Simulation summary

- Ga2AlB2As5 (R3m): r²SCAN0+SOC computed smallest valence-to-conduction band gap at the same k-point 1.637 eV
- rock salt hafnium nitride: PBEsol density 14.01 g/cm³, average nearest-neighbor distance ⟨dNN⟩ 2.251 angstrom, a 4.502 angstrom, average Hf-site bond length (6 nearest neighbors) 2.251 angstrom; vs experimental value: density = 13.9 g/cm³ (cubic), a = 4.525 Å
- orthorhombic Ta₃Nb₃Pt₂ (Pmm2, orthorhombic): PBEsol (remark: doubtful) ρ(300 K) 260.7 μΩ·cm
- hexagonal HfVCS (P6̄m2, hexagonal): r²SCAN+SOC V/N 13.0 Å^3/atom